## La₃CuAl₃Si₂ (P6̄2m)
TPSS results
calculated energy gap: 0.00 eV

## CaPt₂GaSn (P4/nmm)
PBEsol results
calculated energy gap: 0.00 eV

## In3PAs2 (P-3m1), (10-10) surface, 13.7 Å film
r2SCAN results
calculated energy gap: 0.00 eV
lab value: bulk In3PAs2 (alloy, F-43m): band gap 0.7 eV (0 K, transmission edge and photoluminescence)

## Y₃Pt₂Ag₃ (P6̄2m)
r2SCAN results
calculated energy gap: 0.00 eV

## NbNi6In (P4/mmm)
mBEEF results
calculated energy gap: 0.00 eV

## EuTiO3Cl, (100) film, about 9 Å thick, with S for the outermost O
HSE06 results
calculated energy gap: 1.64 eV

## BaSrAgBi (F-43m), (110) surface, 11.5 Å film
r²SCAN+SOC results
calculated energy gap: 0.19 eV

## CaNiIn4 (Cmcm), (110) surface, 8.5 Å film
HISS results
calculated energy gap: 0.00 eV

## Y₂NiGe, (010)-cut slab, roughly 8 angstroms thick, using the ordered phase's crystallographic axes, outermost nickel atoms replaced by platinum
PBEsol results
calculated energy gap: 0.00 eV

## ordered HgSe₀.₂₅S₀.₇₅ (Pm)
HSE06+D3(BJ) results
calculated energy gap: 2.15 eV

## (001)-oriented Au₃CuIn surface (P2₁/c), t_film = 12.5 Å
r2SCAN results
calculated energy gap: 0.00 eV

## Sc₃AuAl₂, (110)-cut slab, roughly 10 angstroms thick
PBEsol results
calculated energy gap: 0.00 eV

## Cd₂ZnSeSTe (Cm)
PBEsol+D3(BJ) results
calculated energy gap: 0.00 eV

## ScTaCo₂Bi₂ (Pmn2₁)
HSE06 results
calculated energy gap: 1.08 eV

## (101̄0)-oriented Na₃LuCl₆ surface (R3̄), t_film = 8.1 Å
HSE06 results
calculated energy gap: 6.00 eV

## (112̄0)-oriented Hf₃C₂ surface (R3̄m), t_film = 6.5 Å
HISS results
calculated energy gap: 0.00 eV

## Ru2PtGa3, (010) film, about 13 Å thick ({110} on the underlying cubic axes)
HSE06 results
calculated energy gap: 0.00 eV

## Sr6SnGeO2 (Imm2)
HSE06 results
calculated energy gap: 0.45 eV

## La₂SbO₂ (I4/mmm)
HSE06 results
calculated energy gap: 0.00 eV
lab value: La2SbO2 (anti-ThCr2Si2 type tetragonal, I4/mmm): band gap 0.17 eV (film, optical absorption)

## Ag₄Cu, (001)-cut slab, approximately 11 Å in thickness, {103}-oriented in the parent tetragonal frame, palladium in place of the outermost silver
HSE06 results
calculated energy gap: 0.00 eV

## YBiO₂Se (Cmcm)
HSE03+SOC results
calculated energy gap: 1.87 eV

## (001)-oriented HfNi₄P₂ surface (P4₂/mnm), t_film = 5.3 Å
HSE06 results
calculated energy gap: 0.00 eV

## PtCu₆ (R3̄m)
r²SCAN+D3(BJ) results
calculated energy gap: 0.00 eV

## Hf2Ni3Cu4 (C2/m)
r²SCAN+rVV10 results
calculated energy gap: 0.00 eV

## (100)-oriented TaPd₈ surface (I4/mmm), t_film = 8.2 Å
PBEsol results
calculated energy gap: 0.00 eV

## (001)-oriented LaRhSi₂ surface (Cmcm), t_film = 8.4 Å
HSE06 results
calculated energy gap: 0.00 eV
lab value: bulk LaRhSi2 (oC16 (CeNiSi2 type), Cmcm): band gap 0 eV (a metal, no gap)

## (112̄0)-oriented Sc₆TeO₁₂ surface (R3̄), t_film = 9.2 Å
r²SCAN+D3(BJ)-ATM results
calculated energy gap: 3.80 eV

## Pd6Cu2Ge (C2/m)
optB86b-vdW results
calculated energy gap: 0.00 eV

## Cd4MgSeTe4 (P1)
PBEsol results
calculated energy gap: 0.79 eV

## Lu₃CuO₆ (P1̄)
r2SCAN results
calculated energy gap: 0.56 eV

## Ag2GaAl4 (R-3m), (11-20) surface, 7.5 Å film
r²SCAN+D3(BJ) results
calculated energy gap: 0.00 eV

## (001)-oriented CaMgGe surface (Pnma), t_film = 8.3 Å
LDA results
remark: doubtful: the gap is so narrow that the bands may be crossed or inverted
calculated energy gap: 0.05 eV